{"formula": "RbDy2Ag3Te5", "sg": "Cmcm", "xc": "r2SCAN+rVV10 shifted to the HSE06 gap", "long-wavelength refractive index": 2.90, "high-frequency relative permittivity": 8.42, "589 nm refractive index": 3.56, "long-wavelength refractive-index anisotropy": 0.178, "birefringence Δn at 589 nm": 0.282, "photon energy hν at the 1 per micron onset of direct absorption [eV]": 2.06}
{"formula": "tetragonal Ag1 Cu2 P1 Se4", "sg": "#121", "xc": "r2SCAN meta-GGA", "mean atoms-in-molecules (AIM) basin volume for Ag [Å3]": 22.4, "mean atoms-in-molecules (AIM) basin volume for Cu [Å3]": 15.0, "mean atoms-in-molecules (AIM) basin volume for P [Å3]": 16.1, "mean atoms-in-molecules (AIM) basin volume for Se [Å3]": 26.4}
{"formula": "tetragonal Gd1 I1 O4 Sb2", "sg": "#123", "xc": "r2SCAN meta-GGA", "enthalpy of formation [eV atom⁻¹]": -2.01}
{"formula": "monoclinic Cl17 P1 W6", "sg": "#5", "xc": "r2SCAN+U+rVV10", "energy above hull (E_hull) [meV per atom]": 137, "volumetric mass density [g/cm^3]": 5.10}
{"formula": "tetragonal Mn5 Ta4 W1", "sg": "#123", "xc": "r2SCAN meta-GGA", "real part ε1 of the complex permittivity for 633 nm light": 20, "imaginary part of the dielectric constant at a wavelength of 633 nm": 38}
{"formula": "KCaH3", "sg": "Pnma", "xc": "r2SCAN meta-GGA", "energy offset between the first and second valence bands [eV]": 0.00}
{"formula": "tetragonal Ir1 La2 Pt3 Si4", "sg": "#115", "xc": "r2SCAN meta-GGA", "nearest-neighbour Pt–Si distance [Å]": 2.45, "nearest-neighbour Ir–Si distance [Å]": 2.49, "nearest-neighbour La–Pt distance [Å]": 3.23}
{"formula": "orthorhombic Au3 Y1", "sg": "#59", "xc": "r2SCAN meta-GGA", "mean atoms-in-molecules (AIM) basin volume for Y [Å3]": 13.8, "mean atoms-in-molecules (AIM) basin volume for Au [Å3]": 21.8}
{"formula": "trigonal Ga2 Hf3 N2 V1", "sg": "#156", "xc": "r2SCAN meta-GGA", "enthalpy of formation [eV atom⁻¹]": -1.09}
{"formula": "monoclinic Cd1 K2 Te4 Zn2", "sg": "#12", "xc": "r2SCAN+rVV10", "electron band mass [m0]": 0.61}
{"formula": "tetragonal In2 Sn1 Y1", "sg": "#123", "xc": "r2SCAN meta-GGA", "enthalpy of formation [eV atom⁻¹]": -0.50}
{"formula": "tetragonal Ag1 Ga5 Mg2", "sg": "#139", "xc": "r2SCAN meta-GGA", "remark": "elastically unstable", "second-order elastic constant C11 [GPa]": 71.4, "second-order elastic constant C12 [GPa]": 48.9, "second-order elastic constant C13 [GPa]": 50.6, "second-order elastic constant C33 [GPa]": 89.0, "second-order elastic constant C44 [GPa]": 4.9, "second-order elastic constant C66 [GPa]": -11.7}
{"formula": "monoclinic La1 O6 Rh1 Sr2", "sg": "#14", "xc": "r2SCAN meta-GGA", "local magnetic moment on Rh [Bohr magnetons]": 0.97}
{"formula": "tetragonal ordered Ba0.5Sr1.5Mg", "sg": "#99", "xc": "r2SCAN meta-GGA", "mean atomic volume [Å³ per atom]": 45.1}
{"formula": "cubic Co4 Cu3 O12 Zn1", "sg": "#204", "xc": "r2SCAN+U", "mean atoms-in-molecules (AIM) basin volume for Cu [Å3]": 8.3, "mean atoms-in-molecules (AIM) basin volume for Zn [Å3]": 9.2, "mean atoms-in-molecules (AIM) basin volume for Co [Å3]": 6.8, "mean atoms-in-molecules (AIM) basin volume for O [Å3]": 9.5}
{"formula": "BiAsTe3", "sg": "P21/m", "xc": "r2SCAN+rVV10", "Bi-site Vzz [×10²¹ V/m²]": -2.86, "EFG asymmetry (Bi)": 0.85, "modulus of the bismuth nuclear quadrupole coupling e²Qq/h [MHz]": 29.2, "position of the highest-frequency peak in the bismuth NQR spectrum [MHz]": 4.56, "As-site Vzz [×10²¹ V/m²]": -3.04, "EFG asymmetry (As)": 0.04}
{"formula": "orthorhombic Ba2 Co1 F6", "sg": "#64", "xc": "HSE06 hybrid DFT", "calculated minimum direct energy gap [eV]": 5.22}
{"formula": "SrCa3Ga2", "sg": "Pmc21", "xc": "r2SCAN meta-GGA", "mean atomic volume [Å³ per atom]": 30.9}
{"formula": "hexagonal Cu1 Sc3 Te2 Zr3", "sg": "#189", "xc": "r2SCAN meta-GGA", "real part ε1 of the complex permittivity for 633 nm light": 0.16, "imaginary part of the dielectric constant at a wavelength of 633 nm": 18}
{"formula": "tetragonal In1 Ru1 Sc1", "sg": "#107", "xc": "r2SCAN meta-GGA", "mean atomic volume [Å³ per atom]": 18.1}
{"formula": "orthorhombic Bi1 I5 O15 Rb2", "sg": "#39", "xc": "r2SCAN meta-GGA", "mean atomic volume [Å³ per atom]": 17.5, "experiment": "volume = 17.37 Å³/atom (298 K, diffraction)"}
{"formula": "monoclinic C5H6OS2", "sg": "#14", "xc": "r2SCAN+rVV10", "energy offset between the first and second valence bands [eV]": 0.00}
{"formula": "tetragonal Ag3 Fe1 Ti8", "sg": "#123", "xc": "r2SCAN meta-GGA", "second-order elastic constant C11 [GPa]": 240, "second-order elastic constant C12 [GPa]": 50.4, "second-order elastic constant C13 [GPa]": 104, "second-order elastic constant C33 [GPa]": 167, "second-order elastic constant C44 [GPa]": 80.8, "second-order elastic constant C66 [GPa]": 42.1}
{"formula": "LiBa3NbO6", "sg": "R-3c", "xc": "r2SCAN meta-GGA", "calculated minimum direct energy gap [eV]": 3.57}